Crystal; Symmetry; System; Theory; Remark; Highest zone-center phonon [cm⁻¹]; lab value
Ti3Ir3GeSi2; No. 189; -; MACE-MPA-0 (machine-learned potential); without LO-TO splitting; 374; -
GeSiC2; No. 156; -; PBEsol; without LO-TO splitting; 853; -
TiTaSiGe; No. 47; -; MACE-MPA-0 (machine-learned potential); without LO-TO splitting; 354; -
SnSiGe2O8; P2/m; +3.38% shear strain between [001] and [010]; rigid-ion Morse (force field); without LO-TO splitting; 960; -
BaSrZr2O6; No. 6; -; rigid-ion Morse (force field); "doubtful; without LO-TO splitting"; 897; -
Li2YInO4; No. 119; -; SevenNet-l3i5 (machine-learned potential); without LO-TO splitting; 493; -
MgZnSn2O6; R3; -; PBE+D3(BJ); without LO-TO splitting; 599; -
Li3SrGaTe4; No. 215; -; PBE; without LO-TO splitting; 357; -
GdZnPb; No. 194; -; SevenNet-l3i5 (machine-learned potential); "doubtful: it relaxed to a cell whose proportions differ from the given one's by over 8%; without LO-TO splitting"; 161; -
Si5Ge3; No. 215; -; r2SCAN; without LO-TO splitting; 474; -
low cristobalite (SiO2); -; -; LDA; without LO-TO splitting; 1188; highest zone-centre phonon = 1196 cm⁻¹ (powder, infrared spectroscopy)
3C-SiC; -; -3% biaxial strain in the (001) plane, other dimensions held; PBE+D3; without LO-TO splitting; 845; unstrained SiC (3C (zinc blende), F-43m): highest zone-centre phonon = 797.5 cm⁻¹ (292 K, FTIR reflectance)
KClF2; No. 166; -; PET-MAD-S 1.6 (machine-learned potential); without LO-TO splitting; 480; -
B2 MgAg; Pm-3m; +1.5% uniaxial strain along [110]; EAM (force field); without LO-TO splitting; 241; -
rock-salt ZrN; No. 225; +4.5% biaxial strain in the (110) plane; PBEsol; without LO-TO splitting; 477; -
Cu2AuAl; No. 216; -; PBEsol; without LO-TO splitting; 261; -
InTe; Fm-3m; at 6 GPa; PBE+D3; without LO-TO splitting; 113; -
Sn2STe; No. 123; at 0.5 GPa; r2SCAN; without LO-TO splitting; 101; -
TaNb3As2P2; Cm; -1.6% uniaxial strain along [010]; PBE; without LO-TO splitting; 382; -
SnPb3TeSe3; Cm; -; PBEsol; without LO-TO splitting; 105; -
C5Si; No. 156; -; PBEsol; without LO-TO splitting; 1232; -
W2MoO9; No. 65; -; PET-MAD-S 1.6 (machine-learned potential); without LO-TO splitting; 924; -
TiTaAg2; P4/mmm; -; EAM (force field); "doubtful: it relaxed to a cell whose proportions differ from the given one's by over 8%; without LO-TO splitting"; 205; -
Al8P7As; No. 8; -; PBE; without LO-TO splitting; 425; -